Formula  Space group  System  Theory  Volume [A^3/atom]  experiment
TiMo3Fe8  P3m1, trigonal  -1% uniaxial deformation along [0001]  EAM (force field)  13.1  -
BaSrCaMgSn2O8  P3m1  -  MACE-MPA-0 (machine-learned potential)  15.6  -
Ag3Bi2SbTe6  P-3m1  -  DFT (PBE)  29.5  -
marcasite-type RuSb2  Pnnm  -  r2SCAN meta-GGA  21.5  volume 21.05 Å³/atom (diffraction)
BaPbTi2O6  P4/mmm, tetragonal  -  DFT (PBEsol)  12.4  -
Zn2STe  R3m, rhombohedral  -  DFT (PBEsol)  23.5  -
CdZn6Se3Te4  R3m, rhombohedral  -  Stillinger-Weber (force field)  26.5  -
Na3P  Fm-3m, cubic  -  r2SCAN meta-GGA  20.8  Na3P (P63/mmc): volume 23.32 Å³/atom (165 K, diffraction)